Computed values

- Al3Co (space group Imm2): WC volume per atom 13.7 Å^3/atom
- ZnFeC2O6 (space group R-3): PET-OMat-S (machine-learned potential) volume per atom 10.0 Å^3/atom
- ordered Zr0.4Ti0.6N (space group C2/m), +3% axial strain in the [001] direction: PET-OMAD-S (machine-learned potential) volume per atom 10.4 Å^3/atom
- HCl (space group I4mm), at 3 GPa: r²SCAN+D3(BJ) volume per atom 15.3 Å^3/atom; vs expt.: HCl (Cmc21) at ambient pressure: volume = 19.77 Å³/atom (diffraction)
- CuMnSb (space group I-4m2), biaxially strained by -1% in the (100) plane: MACE-MPA-0 (machine-learned potential) volume per atom 18.8 Å^3/atom
- HfZrBr4Cl4 (space group P2), +1.5% axial strain in the [100] direction: PBE+D3(BJ) volume per atom 30.3 Å^3/atom
- SiGeO4 (space group P21/c): GGA-PBE volume per atom 8.9 Å^3/atom
- rutile TiO2: GGA-PBEsol volume per atom 10.3 Å^3/atom; vs expt.: volume = 10.41 Å³/atom (diffraction)
- LiBeP (space group P4/nmm): GGA-PBE volume per atom 13.0 Å^3/atom; vs expt.: volume = 13.15 Å³/atom (diffraction)
- PbSi3C2Ge2 (space group P3m1), at p = 15 GPa: GFN1-xTB (tight binding) volume per atom 15.2 Å^3/atom
- Mg2SiO4 (space group I4/mmm): PET-OMAD-S (machine-learned potential) volume per atom 9.2 Å^3/atom; vs expt.: Mg2SiO4 (Pnma): volume = 10.37 Å³/atom (diffraction)
- ordered AlP0.5As0.5 (space group R3m): r²SCAN volume per atom 21.7 Å^3/atom
- corundum-type In2S3, biaxially strained by +1.6% in the (0001) plane: GGA-PBE volume per atom 23.3 Å^3/atom; vs expt.: unstrained In2S3 (R-3c): volume = 21.83 Å³/atom (diffraction)
- GeSi5N8 (space group Pm), +1% uniaxial strain along [100]: GGA-PBE volume per atom 11.0 Å^3/atom
- Cd2AsI (space group P3m1): GGA-PBE volume per atom 36.0 Å^3/atom
- ordered InP0.5As0.5 (space group R3m): PET-OMat-S (machine-learned potential) volume per atom 28.0 Å^3/atom